Calculated properties

Within optB88-vdW, Ge<sub>2</sub>ZrNbO<sub>6</sub> in Pmm2 is found to have a cell volume per atom of 13.9 Å3/atom. Within GGA-PBEsol, Heusler FeCo<sub>2</sub>Ge in Fm-3m (remark: doubtful) is found to have a N(E) within ~0.2 eV of E<sub>F</sub> of 0.893 states/eV per atom and a spin polarization near the Fermi level of -56.55 %. Within GGA-PBEsol, ordered Hf<sub>0.25</sub>Zr<sub>0.75</sub>O<sub>2</sub> in I-42m (remark: without LO-TO splitting) is found to have a top zone-centre optical mode of 694 cm⁻¹. Hg2Zn2S3Se in P3m1 was studied in PET-OMat-S (machine-learned potential), where its arithmetic mean of the Voigt and Reuss shear moduli equals 21.51 GPa, its E<sub>Hill</sub> equals 56.92 GPa, its elastic stiffness constant C<sub>11</sub> equals 78.87 GPa, its elastic stiffness constant C<sub>12</sub> equals 39.60 GPa, its elastic stiffness constant C<sub>13</sub> equals 35.87 GPa and its elastic stiffness constant C<sub>33</sub> equals 105.2 GPa. Within GFN1-xTB (tight binding), In<sub>2</sub>Ga<sub>3</sub>AlN<sub>6</sub> in Cm ((001) in-plane biaxial strain of +1.5%) is found to have an energy relative to the unstrained structure of 2.862 meV per atom and an average in-plane stress (tensile positive) of 2.119 GPa. CoNiSi4 in R-3m (+4.5% uniaxial strain along [0001], other dimensions held) was studied in GGA-PBE (remark: doubtful), where its energy relative to the unstrained structure equals 21.56 meV per atom. Within PBE+SOC, TiPtCuAl3 in Amm2 (at 6 GPa) is found to have a N(E) within ~0.2 eV of E<sub>F</sub> of 0.458 states/eV per atom. SrAl<sub>2</sub>HfO<sub>6</sub> in Imm2 (-3% strain applied along the [100] axis) was studied in HSE06@PBE, where its calculated E<sub>g</sub> (direct) equals 5.975 eV. Within r²SCAN, Ga3AlP2As2 in Cm (remark: doubtful: it includes the strain energy of another functional's geometry) is found to have an E<sub>form</sub> of -0.53 eV per atom. In2SeS in Pmn21 was studied in r²SCAN, where its calculated band-gap energy equals 1.54 eV. Within r²SCAN, WTiV<sub>2</sub>O<sub>8</sub> in Pm (applied [010]–[001] shear of +3.6%) is found to have a net magnetization of 0.28 μ_B/atom. In the lab, unstrained SiO2 (P42/mnm) shows an optical gap of 8.75 eV (single crystal, 290 K, optical absorption threshold). orthorhombic tridymite (SiO<sub>2</sub>) in C222<sub>1</sub> (+0.8% strain applied along the [100] axis) was studied in HSE, where its calculated E<sub>g</sub> (direct) equals 7.320 eV. Within GGA-PBE, Mg6Zn2GaN in P4/mmm is found to have a cell volume per atom of 20.8 Å3/atom. spinel MgIn<sub>2</sub>S<sub>4</sub> was studied in HSE03, where its calculated E<sub>g</sub> (direct) equals 2.570 eV. Within r²SCAN, TiTaNbN<sub>3</sub> in Imm2 is found to have an E<sub>form</sub> of -1.41 eV per atom. Within optB86b-vdW, Ta<sub>3</sub>Al<sub>5</sub> in Pmmm (remark: doubtful: it includes the strain energy of another functional's geometry) is found to have an E<sub>form</sub> of -0.22 eV per atom.